First-principles data

P2I2Br2 [P-1] was studied in rev-vdW-DF2, where its volume equals 33 Å³/atom.

Within r2SCAN+rVV10, AgInP2Se6 [P-31c] is found to have a volume of 24 Å³/atom. Experimentally, AgInP2Se6 (P-31c) has a volume of 24.26 Å³/atom (diffraction).